When Zr2VNiGe2 in P-4m2 is calculated with r2SCAN meta-GGA (remark: doubtful), the bulk modulus is 147 GPa.

We ran GGA-PBEsol on AlW₂TaC₂ in P6₃/mmc, hexagonal and found that its volume is 12.5 Å³/atom.

We ran MACE-MPA-0 (machine-learned potential) on NiPtCo₂Fe₆ in P4mm, tetragonal and found that its lowest optical phonon at the zone centre (negative if imaginary) is 64.80 cm⁻¹.

We ran r2SCAN-L on ScPtPd2 in P4/mmm and found that its calculated band gap is 0.00 eV.

When TaPd₃TeSe₇ in Pm, monoclinic (uniaxial [001] strain of -2.4%) is calculated with rVV10, the density of states within about 0.4 eV of the Fermi level is 0.468 states/eV per atom, the energy relative to the unstrained cell is 2.382 meV/atom and the uniaxial stress, positive in tension is -1.454 GPa.

When Hg4S2SeTe in P-4m2 is calculated with PET-OMAD-S (machine-learned potential), the volume is 28.4 Å³/atom.

When ReMoPBi₃ in Cm, monoclinic is calculated with HSE06 hybrid DFT, the density of states within about 0.2 eV of the Fermi level is 0.502 states/eV per atom.

When Cd₇S₂Se₂Te₃ in R3m, rhombohedral is calculated with HSE06 hybrid DFT, the calculated band gap is 0.88 eV.

We ran HSE06 hybrid DFT on Mg₅TeSe₄ in Immm, orthorhombic (remark: doubtful) and found that its electron effective mass is 0.28 m_e.

We ran HSE06 hybrid DFT on Pd₈Mn in I4/mmm, tetragonal (AFM stacking of FM (110) layers) (remark: doubtful) and found that its energy relative to the ferromagnetic start is 171.0 meV per Mn atom.

When SnSi2 in P6/mmm is calculated with optB86b-vdW, the formation energy is 0.41 eV/atom.

We ran HSE06 hybrid DFT on Pd₂Ni₂Pt₄Mg in Imm2, orthorhombic and found that its formation energy is -0.41 eV/atom.

We ran GGA-PBEsol on Ti4Si3Ge in P2/m (+1.5% uniaxial strain along [100]) and found that its density of states within about 0.2 eV of the Fermi level is 0.534 states/eV per atom, its energy relative to the unstrained cell is 1.267 meV/atom and its uniaxial stress, positive in tension is 1.672 GPa.

When In₂Au₃Pd₃ in Pmmm, orthorhombic is calculated with r2SCAN meta-GGA, the lattice constant a is 4.126 Å, the lattice constant b is 4.137 Å, the lattice constant c is 8.007 Å, the density is 13.85 g/cm³, the mean distance to the nearest neighbour is 2.850 Å and the shortest distance from Pd to its first shell of neighbours is 2.823 Å.

When Sn₂In in I4/mmm, tetragonal is calculated with MACE-MPA-0 (machine-learned potential) (remark: doubtful: it relaxed to a cell whose proportions differ from the given one's by over 8%), the volume is 27.6 Å³/atom.

We ran HSE06+D3(BJ) on δ-GaSe in P6₃mc, hexagonal ([1-100]–[11-20] shear strain: +3%) and found that its calculated smallest direct gap is 1.839 eV. Measurements on GaSe (P63mc) find a band gap of 3.5 eV (film, 1 layer, 77 K, scanning tunnelling spectroscopy).

When Mg₃BN₃ in P4/mmm, tetragonal is calculated with PET-OMat-S (machine-learned potential), the lowest optical phonon at the zone centre (negative if imaginary) is 147.2 cm⁻¹.

When FeCo4Pd2Pt3 in Pmm2 (at 10 GPa) is calculated with GGA-PBEsol, the longest distance from Fe to its first shell of neighbours is 2.657 Å and the change in volume is -3.823 %.

When Mo2CuCo5 in Amm2 is calculated with GGA-PBEsol, the formation energy is -0.01 eV/atom.

When GaCu₂Ni₃ in Cmmm, orthorhombic (uniaxial [001] strain of +3%) is calculated with GGA-PBEsol, the density of states within about 0.2 eV of the Fermi level is 0.594 states/eV per atom, the energy relative to the unstrained cell is 2.250 meV/atom and the uniaxial stress, positive in tension is 2.208 GPa.

When W₂Nb₂CN₂ in P1, triclinic is calculated with r2SCAN meta-GGA, the density of states within about 0.4 eV of the Fermi level is 0.313 states/eV per atom and the energy relative to the Imm2 order is -17.78 meV/atom.

When rocksalt MgS is calculated with AFQMC, the bulk modulus is 83 GPa. Experiment gives it a bulk modulus of 78.9 GPa.

When Mg₂RbCsSbP in P-3m1, trigonal is calculated with SOGGA, the volume is 34.1 Å³/atom.

When VPt in P4/nmm is calculated with r2SCAN-L, the volume is 14.7 Å³/atom. In experiments on VPt (P4/mmm), the volume is 14.08 Å³/atom (diffraction).